Computed values

Calculations on InTi2 (Cmcm, no. 63) ((001) biaxial strain, ε = -0.75%) with r2SCAN yield an average volume per atom of 18.2 Å^3/atom.

Calculations on Au4H4SeS3 (Cm, no. 8) ((100) biaxial strain, ε = -0.8%) with rVV10 yield an average volume per atom of 19.2 Å^3/atom.

In the lab, GaP (F-43m) shows a volume of 20.24 Å³/atom (diffraction). With PET-OMAD-S+D3(BJ) (machine-learned potential), we obtain for zinc-blende GaP (F-43m) an average volume per atom of 19.5 Å^3/atom.

Calculations on BeSrBaAs2 (Cm, no. 8) with HSE06 yield an average volume per atom of 28.7 Å^3/atom.

As measured, AlCl3 (C2/m) at ambient pressure has a volume of 22.09 Å³/atom (diffraction). Calculations on AlCl3 (R-3, no. 148) (external pressure of 1.5 GPa) with CHGNet 0.3.0+D3(BJ) (machine-learned potential) yield an average volume per atom of 20.3 Å^3/atom.

Calculations on ZnHgTe2 (P3m1) with SevenNet-l3i5 (machine-learned potential) yield an average volume per atom of 33.2 Å^3/atom.

In experiments on ZrSrO3 (Pnma), the volume is 13.79 Å³/atom (diffraction). With MACE-MPA-0 (machine-learned potential), we obtain for ZrSrO3 (Imma, no. 74) an average volume per atom of 14.4 Å^3/atom.

Calculations on CsBrI2 (R-3m, no. 166) with r2SCAN yield an average volume per atom of 46.2 Å^3/atom.

With r2SCAN, we obtain for LaYSb2B2N2 (P4mm) an average volume per atom of 19.1 Å^3/atom.

With PBEsol, we obtain for Au2BaSiSe2Te2 (C2, no. 5) an average volume per atom of 28.9 Å^3/atom.

Calculations on ordered SnS0.8Se0.2 (R-3m, no. 166) with PBEsol yield an average volume per atom of 24.2 Å^3/atom.

Calculations on SnCuYS3 (Ama2, no. 40) with PBEsol yield an average volume per atom of 20.7 Å^3/atom.